Crystal	Symmetry	Case	Theory	Remark	Result	lab value
As4 Be1 Sn2 Zn1(100) slab	I-4	14.3 Å film	PET-MAD-S 1.6 (machine-learned potential)	-	surface energy 0.9 J/m2	-
Ca1 Ga1 Ge1 Pd2	P4/nmm	-	DFT (PBEsol)	without LO-TO splitting	highest zone-center phonon frequency 235 cm-1	-
LiTlZnSe2	C2/m	neutral Tl-on-Zn antisite, 30-atom cell	r2SCAN+rVV10	-	net spin moment of the cell 0.914 μB; largest spin moment on one atom 0.146 μB	-
Mo1 Ta7	P4/mmm	tungsten on the molybdenum site, 1 in 4	DFT (r2SCAN)	-	lattice constant a 4.639 Å; lattice constant c 6.579 Å; mean distance from the doped site to its 8 nearest neighbours 2.830 Å; change in volume per atom 0.038 %	-
Mn1 Pt2 Ta1	I4/mmm	-	hybrid DFT (HSE06)	-	calculated band gap 0.0 eV	-
NbNi8	-	(100) film, about 11 Å thick ({110} on the underlying cubic axes), with Cu for the outermost Ni	DFT-LDA	doubtful: the smearing may have much effect on the result	net magnetic moment 0.0 μB/atom	-
Ba1 Fe2 O6 Sr1	P4/mmm	neutral barium vacancy defect, 40-atom cell	AM05	doubtful	net spin moment of the cell 29.6 μB	-
Fe3 Ir3 Ni1	Cmcm	-	PET-OMat-S (machine-learned potential)	not the ground state	formation energy 0.0 eV/atom	-
orthorhombic perovskite ZnGeO₃	-	lead on the germanium site, 1 in 8	r2SCAN+rVV10+SOC	-	substitution energy 3.7 eV	-
O6 Sn1 W1 Zn1	P-31c	-	DFT-LDA	-	calculated band gap 2.3 eV	-
Ag1 Ba2 Cu1 Lu2 S6	Amm2	-	PET-MAD-S 1.6+D3(BJ) (machine-learned potential)	-	volume 23 Å³/atom	-
Sc3CAs	Cmcm	(100) surface, 5.3 Å film	DFT (r2SCAN)	-	surface energy 1.8 J/m2	-
chalcopyrite AgInSe2	I-42d	Na substituting for In, 1 in 8	hybrid DFT (HSE06)	-	calculated widest gap near the Fermi level 0.957 eV; calculated gap between filled and empty levels 0.000 eV	undoped AgInSe2 (chalcopyrite, I-42d): band gap = 1.24 eV (300 K)
Al2 O4 Sr1	Ama2	-	AM05	doubtful: it includes the strain energy of another functional's geometry	formation energy -3.1 eV/atom	Al2 O4 Sr1 (P21): formation enthalpy = -2325 kJ/mol (298 K, Barin's thermochemical tables)
Bi2 Fe1 Hf1 O6	P2₁/c	lead on the bismuth site, 1 in 8	DFT (PBEsol)	-	net spin moment of the cell 17 μB; largest spin moment on one atom 3.576 μB	-
As1 S6 Sb3	Pmc2₁	free-standing 2D crystal, 2 layers	DFT-LDA	doubtful	ionization energy 5.8 eV	-
4Hb-TaSe₂	-	indium on the tantalum site (site 1 of 2), 1 in 16	r2SCAN+D3(BJ)	doubtful: the cells may differ in a second way, such as a distortion that only some of them made, so their differences needn't come from the stated change	substitution energy 2.0 eV	-
Ag1 Al3 Y4(110) slab	P4/mmm	5.0 Å film	DFT (r2SCAN)	-	work function 3.1 eV	-
Zn6SeTe5	Cm	neutral Te vacancy (site 5 of 5), 36-atom cell, from the pure elements	r2SCAN+SOC	doubtful: it includes the strain energy of another functional's geometry	formation energy 3.3 eV	-
LiLa2FeO6	R-3	-	optB88-vdW	not the ground state	calculated widest gap near the Fermi level 0.681 eV; calculated gap between filled and empty levels 0.681 eV	-
phi-AgIn2	I4/mcm	Li substituting for In, 1 in 16	r2SCAN+rVV10	-	density of states within about 0.4 eV of the Fermi level 0.361 states/eV per atom	-
Ga2 Mg1 Nb1	P4/mmm	zinc on the magnesium site, 1 in 8	SOGGA	-	density of states within about 0.4 eV of the Fermi level 0.565 states/eV per atom	-
S8 Ti1 V3	Immm	-	DFT (r2SCAN)	-	density 3.526 g/cm³; mean distance to the nearest neighbour 2.291 Å; lattice constant a 6.527 Å; lattice constant b 8.114 Å; lattice constant c 8.130 Å; mean distance from Ti to its 6 nearest neighbours 2.399 Å	-
C2 Ni1 Sc1(100) slab	P4/nmm	8.3 Å film	hybrid DFT (HSE06)	-	density of states within about 0.2 eV of the Fermi level 0.277 states/eV per atom	-
Ag2 Au6 Zn3	C2/m	-	PET-OMat-S (machine-learned potential)	-	volume 17 Å³/atom	-
Ag9 Cu1(101) slab	P4/m	13.5 Å film	DFT (PBEsol)	doubtful: the k-mesh, or the interpolation on it, may be too coarse	density of states within about 0.2 eV of the Fermi level 0.289 states/eV per atom	-
La2 Rh1 Si3	P6/mmm	-	r2SCAN+SOC	-	density of states within about 0.4 eV of the Fermi level 0.430 states/eV per atom	-
Ta2Pt	I4/mmm	(110) surface, 9.9 Å film	vdW-DF-C09	-	calculated band gap 0.0 eV	-
Al2 In3 P1 Sb4(11-20) slab	R3m	6.6 Å film	HSE12s	-	electron affinity 4.5 eV	-
Fr1 Ga1 S2	C2/c	-	DFT (PBEsol)	without LO-TO splitting	highest zone-center phonon frequency 381 cm-1	-
Al1 Mg1 Pt6	P4/mmm	neutral platinum vacancy defect (next to 4 Al and 8 Pt), 32-atom cell	hybrid DFT (HSE06)	-	density of states within about 0.4 eV of the Fermi level 0.551 states/eV per atom	-
Mg1 Y2(001) slab	Cmcm	8.1 Å film	DFT (r2SCAN)	-	work function 3.5 eV	-